Task: estimate the DFT (LDA) result for cubic Zr3SnH (Pm-3m).
Answer: volume 16.9 Å³/atom

Q: What does DFT-r2SCAN give for hexagonal lanthanum fluorosulfide (P-6m2)?
A: The volume is 19.8 Å³/atom.
As measured, LaSF (P4/nmm) has a volume of 18.96 Å³/atom (diffraction).

Task: estimate the DFT-PBEsol result for orthorhombic VWRhAg (Pmmm).
Answer: volume 14.4 Å³/atom

Task: estimate the HSE12+SOC result for trigonal cesium zirconium chloride (P-3m1) (+1.5% strain applied along the [1-100] axis).
Answer: volume 33.0 Å³/atom
Experiment gives unstrained Cs2ZrCl6 (Fm-3m) a volume of 31.50 Å³/atom (diffraction).

Q: What does DFT-r2SCAN give for Ba3Sc2ZrO9 (P-3m1) (+1.5% biaxial strain in the (11-20) plane)?
A: The volume is 15.0 Å³/atom.

Q: What does DFT-r2SCAN give for trigonal MgCd2S2Te (P3m1)?
A: The volume is 27.6 Å³/atom.

Task: estimate the DFT-r2SCAN result for orthorhombic Ba3PdAs4 (Immm).
Answer: volume 30.6 Å³/atom

Q: What does DFT-r2SCAN give for cubic VFe3 (Pm-3m) (+1% strain applied along the [111] axis) (remark: doubtful)?
A: The volume is 11.9 Å³/atom.